Calculated properties

We ran HISS on a neutral Li-site vacancy in ordered KLiS0.5Se0.5 (No. 99) (24-site supercell) and found that its computed largest gap near EF is 3.555 eV, its computed E_gap (HOMO-LUMO) is 0.304 eV, its total spin moment ms of the cell is 1 Bohr magnetons and its highest spin moment of any atom is 0.301 Bohr magnetons.

When a Bi dopant on a Ge site in orthorhombic GeS (No. 62) (on 1 of 16 sublattice sites) is calculated with HSE06, the computed largest gap near EF is 1.055 eV and the computed E_gap (HOMO-LUMO) is 0.000 eV. In experiments on undoped GeS (orthorhombic, Pnma), the band gap is 1.65 eV (direct).

When a neutral S-site vacancy in BeZn3S2Se2 (No. 35) (32-site supercell) is calculated with r²SCAN, the computed largest gap near EF is 2.552 eV and the computed E_gap (HOMO-LUMO) is 2.552 eV.

We ran HSE06 on a Ca dopant on an Ag site (site 1 of 2) in Ag2CuAsS4 (No. 82) (on 1 of 10 sublattice sites) and found that its computed largest gap near EF is 1.127 eV and its computed E_gap (HOMO-LUMO) is 0.000 eV.

We ran optB88-vdW on an As dopant on a Ti site in α-PbO2-type TiO2 (on 1 of 8 sublattice sites) and found that its computed largest gap near EF is 1.981 eV and its computed E_gap (HOMO-LUMO) is 0.000 eV. Experimentally, TiO2 (Pbcn) has a band gap of 3.18 eV (powder, nanostructure, valence-loss EELS and UV-VIS diffuse reflectance).

When an As dopant on a Pb site (5-fold site) in ordered Cs0.75Na0.25Pb (No. 11) (on 1 of 16 sublattice sites) is calculated with HSE06, the computed largest gap near EF is 0.221 eV and the computed E_gap (HOMO-LUMO) is 0.000 eV.

We ran HSE06 on a neutral In-on-Zn antisite in ZnInF5 (C2/c) (28-atom cell) and found that its computed largest gap near EF is 4.960 eV and its computed E_gap (HOMO-LUMO) is 0.000 eV.

We ran evGW0@r²SCAN on a Rb dopant on a Sr site in SrGe2O5 (No. 15) (on 1 of 4 sublattice sites) and found that its computed largest gap near EF is 2.434 eV and its computed E_gap (HOMO-LUMO) is 2.257 eV.

We ran LDA+U on a neutral Hg vacancy in HgMnO3 (R-3) (40-atom cell) and found that its computed largest gap near EF is 1.329 eV and its computed E_gap (HOMO-LUMO) is 0.000 eV.

We ran HSE06 on a Sb dopant on a Po site in NaLiPo (No. 129) (on 1 of 8 sublattice sites) and found that its computed largest gap near EF is 1.204 eV and its computed E_gap (HOMO-LUMO) is 0.000 eV.

We ran PBEsol on Cr substituting for Mg in zinc-blende MgSe (F-43m) (6.25% Cr) and found that its computed largest gap near EF is 0.989 eV and its computed E_gap (HOMO-LUMO) is 0.000 eV. As measured, undoped MgSe (zinc blende, F-43m) has a band gap of 4.05 eV (300 K).

We ran HSE06 on a Cs dopant on a K site in KReO4 (No. 15) (on 1 of 4 sublattice sites) and found that its computed largest gap near EF is 5.465 eV and its computed E_gap (HOMO-LUMO) is 5.465 eV.

We ran r²SCAN+D3(BJ) on a Ga dopant on an Al site in AgAlSSe (No. 24) (on 1 of 8 sublattice sites) and found that its computed largest gap near EF is 2.029 eV and its computed E_gap (HOMO-LUMO) is 2.029 eV.

We ran HSE06 on MoGa3 (P42/mnm) and found that its computed largest gap near EF is 0.504 eV and its computed E_gap (HOMO-LUMO) is 0.504 eV.

We ran B3LYP on Bi substituting for Ni in NiWO4 (P2/c) (1 in 4) (remark: not the ground state; doubtful: the cell isn't fully relaxed) and found that its computed largest gap near EF is 2.461 eV, its computed E_gap (HOMO-LUMO) is 0.694 eV, its total spin moment ms of the cell is 5 Bohr magnetons and its highest spin moment of any atom is 1.681 Bohr magnetons. As measured, undoped NiWO4 (monoclinic wolframite, P2/c) has a band gap of 3.0 eV (powder, 300 K, optical absorption).

We ran HSEsol on Y3In3TiS8 (No. 166) and found that its computed largest gap near EF is 0.416 eV and its computed E_gap (HOMO-LUMO) is 0.416 eV.

When Ga5Al2Sb7 (No. 119) is calculated with N12, the computed largest gap near EF is 0.237 eV and the computed E_gap (HOMO-LUMO) is 0.237 eV.

When K2ZnO2 (No. 72) is calculated with rev-vdW-DF2, the computed largest gap near EF is 2.103 eV and the computed E_gap (HOMO-LUMO) is 2.103 eV.

When a neutral Se-on-Pb antisite (next to 4 Se and 2 Te) in Pb4Se3Te (Cmmm) (32-atom cell) is calculated with HSE06, the computed largest gap near EF is 0.471 eV and the computed E_gap (HOMO-LUMO) is 0.471 eV.

When a P dopant on an As site in IrAs3 (No. 204) (on 1 of 24 sublattice sites) is calculated with HSE06, the computed largest gap near EF is 0.767 eV and the computed E_gap (HOMO-LUMO) is 0.767 eV.

When a neutral Na-site vacancy in Rb5NaO2Te (No. 123) (36-site supercell) is calculated with RS-DDH (remark: doubtful), the computed largest gap near EF is 1.011 eV and the computed E_gap (HOMO-LUMO) is 1.011 eV.

We ran HISS+SOC on GeSi8C (No. 8) and found that its computed largest gap near EF is 0.679 eV and its computed E_gap (HOMO-LUMO) is 0.679 eV.

We ran HSE06 on In substituting for Nb in Li2NbO3 (C2/m) (1 in 6) and found that its computed largest gap near EF is 2.351 eV and its computed E_gap (HOMO-LUMO) is 1.808 eV.

When a neutral Cu vacancy in MgH6Cu3O6Cl2 (P-3m1) (36-atom cell) is calculated with HSE06 (remark: doubtful), the computed largest gap near EF is 2.403 eV.